As measured, NaLiTe (Pnma) has a volume of 25.07 Å³/atom (diffraction). When NaLiTe (space group Pnma) is calculated with r2SCAN, the volume is 24.5 Å³ per atom.
We ran r2SCAN on ordered CuGa$_{0.5}$Al$_{0.5}$Se$_{2}$ (space group I$\bar{4}$) and found that its magnetic moment is 0.00 μB per atom.
We ran HSE06 on rhombohedral NbLi6RbO6 (space group R-3m) and found that its calculated band gap is 5.43 eV.
When Dy2Sc (space group P63/mmc) is calculated with optB86b-vdW, the formation energy is 0.02 eV per atom.
When the (11$\bar{2}$6) face of minrecordite CaZn(CO$_{3}$)$_{2}$ is calculated with r2SCAN (remark: perhaps lowered by a distortion), the surface energy is 0.66 J/m².
When Cu$_{2}$Mn(AsO$_{4}$)$_{2}$ (space group P$\bar{1}$) is calculated with r²SCAN+U, the formation energy is -1.37 eV per atom.
When Na$_{5}$Ca$_{2}$ (space group I4/mmm) is calculated with r2SCAN, the volume is 39.3 Å³ per atom.
When Tm$_{3}$Ru (space group Pnma) is calculated with r2SCAN (remark: 4f moments left out), the magnetic moment is 0.00 μB per atom.
When the (101) surface of Zr2TiN2 (space group C2/m) is calculated with r2SCAN, the surface energy is 1.92 J/m².
We ran r2SCAN on CaF2-type nickel disilicide and found that its magnetic moment is 0.00 μB per atom.
When AlPO4 (α-quartz type, P3121) is measured, the shear modulus is 33.02 GPa (298 K, Hill average from single-crystal constants, ultrasonic pulse). We ran r²SCAN+rVV10 on AlPO4 (space group I-4) and found that its shear modulus is 23 GPa and its Young's modulus is 51 GPa.
When Ba$_{2}$Si$_{5}$N$_{8}$ (space group Pmn2$_{1}$) is calculated with r²SCAN+rVV10, the volume is 12.5 Å³ per atom.